| Formula | Space group | Case | Theory | Remark | Result | lab value |
|---|---|---|---|---|---|---|
| AgH5Rb4 | R-3m, rhombohedral | cell parameters taken from Rb4KH5 | DFT-PBEsol | without LO-TO splitting | highest-frequency Γ mode without LO–TO splitting 689 cm-1 | - |
| CsO3RbSn2 | R-3m, rhombohedral | (10-10) plane strained biaxially by -0.8% | r2SCAN+D3(BJ) | - | E_strained − E_unstrained 0.613 meV per atom; average in-plane stress (tensile positive) -0.510 GPa | - |
| CoCuSn2 | P-3m1, trigonal | - | TM | - | ΔHf -0.10 eV/atom | - |
| AsTe2 | C2/m, monoclinic | - | BEEF-vdW | - | average volume per atom 30.8 Å^3/atom | - |
| CN3Nb4 | Pm, monoclinic | - | DFT-PBEsol | - | electronic density of states near the Fermi level (within about 0.2 eV) 0.442 states/eV per atom; Hill-averaged shear modulus GH 67.72 GPa; Young's modulus E in the Hill approximation 188.1 GPa; isotropic Poisson ratio (VRH) 0.389; polycrystalline P-wave velocity 7.018 km s⁻¹; aggregate shear-wave velocity VS 2.997 km s⁻¹ | - |
| CdZn5Te6 | P-4m2 | - | DD-r2SCANH | - | calculated lowest direct band-gap energy E_dir 2.323 eV | - |
| Al6TaTi4W | C2/m, monoclinic | - | WC | doubtful: it includes the strain energy of another functional's geometry | ΔHf -0.32 eV/atom | - |
| Li2SnGeSeS3 | Cm | - | DFT-r2SCAN | - | harmonic average of the effective mass of holes over crystal directions 0.572 m_0; maximum zone-centre vibrational frequency of the computational cell 382.3 cm-1 | - |
| Cu2SrZn2Zr | P-3m1, trigonal | - | DFT-HSE06 | - | ΔHf -0.18 eV/atom | - |
| gadolinium fluorosulfide | P4/nmm, tetragonal | - | DFT-PBEsol | - | calculated band gap 0.89 eV | band gap 2.53 eV (optical absorption edge) |
| Ag2Ti | P6/mmm, hexagonal | - | DFT (LDA) | - | lowest optical-branch frequency at the BZ center (negative for an imaginary mode) 23.12 cm-1 | - |
| Br2CaH4S2 | C2/m, monoclinic | - | B3LYP | - | lowest optical-branch frequency at the BZ center (negative for an imaginary mode) -279.5 cm-1 | - |
| In3SbSe2 | Fmmm, orthorhombic | - | DFT-PBEsol | - | average volume per atom 25.5 Å^3/atom | - |
| ordered GeS0.4Se1.2Te0.4 | P3m1, trigonal | - | rVV10 | without LO-TO splitting | highest-frequency Γ mode without LO–TO splitting 321 cm-1 | - |
| BNb2Sb | P63/mmc, hexagonal | - | DFT-PBEsol | - | electronic density of states near the Fermi level (within about 0.2 eV) 0.354 states/eV per atom | - |
| Al5BN4P2 | P3m1, trigonal | - | DFT-PBEsol | - | ΔHf -0.95 eV/atom | - |